crystal & space group & system & measured & theory & theoretical VBM–CBM gap [eV] \\
\hline
trigonal GaAgS$_2$ & P3m1 & - & GaAgS2 (I-42d): band gap = 2.56 eV & DD-RSH-CAM & 2.07 \\
monoclinic Si$_4$N$_4$SO & Cm & - & - & evGW0@r2SCAN & 6.79 \\
BaSr2Mg & P4mm & - & - & r²SCAN & 0.00 \\
tetragonal Sn$_2$AuAgPd$_4$ & P4/mmm & 1/1 SL & - & DFT-LDA & 0.00 \\
ZrTiSe2H2Br2 & R3m & 1 + 1 superlattice & - & HSE06+D3 & 1.98 \\
orthorhombic WVB$_4$ & Pmma & 2/2 SL & - & DFT-LDA & 0.00 \\
L12 MnNi3 & Pm-3m & - & band gap = 0 eV (ordered fcc, metallic, no gap) & HSE & 0.00 \\
orthorhombic GaPd$_2$Ca$_2$ & Fdd2 & - & - & HSE & 0.00 \\
hexagonal ScKO$_2$ & P6$_3$/mmc & - & - & HSE & 5.48 \\
cubic SrGeO$_3$ & - & - & band gap = 2.7 eV (cubic perovskite) & HLE17 & 0.51 \\
rhombohedral NiCoHfSi$_3$ & R3m & - & - & OFR2 & 0.00 \\
cubic ZnCo$_2$Fe & Fm-3m & - & - & HISS & 0.00 \\
orthorhombic ZnHf$_2$N & Cmcm & - & - & SG4 & 0.00 \\
rock salt HgSe & Fm-3m & - & HgSe (F-43m): band gap = 0.0 eV (zero-gap material) & SCAN & 0.00 \\
tetragonal Lu$_2$La$_2$Si$_2$O & I4/mmm & - & - & r²SCAN & 0.00 \\
tetragonal Fe$_3$MnHf$_4$ & P4/mmm & - & - & PBEsol+DMFT & 0.00 \\
RuPS & P21/c & - & - & r²SCAN & 0.68 \\
Ga2AlInO4 & R-3m & 2 + 2 superlattice & - & mBEEF & 0.00 \\
1T-NbS$_2$ & - & - & NbS2 (phase not stated): band gap = 0 eV (a metal, no gap) & r2SCAN+D3(BJ) & 0.00 \\
tetragonal ordered Sn$_{0.25}$Si$_{0.75}$ & I-42d & - & - & HSE & 1.05 \\
Al2GaInMn4 & P4/mmm & 1 + 1 superlattice & - & DFT-LDA & 0.00 \\
rhombohedral Ir$_3$Ru$_3$V$_2$ & R-3m & 1/1 SL & - & r²SCAN & 0.00 \\
tetragonal Ga$_2$Y$_6$CN & P4/mmm & 2/2 SL & - & GGA-PBEsol & 0.00 \\
CuAgO3 & C2 & 1 + 1 superlattice & - & GW (G₀W₀@r2SCAN) & 0.96 \\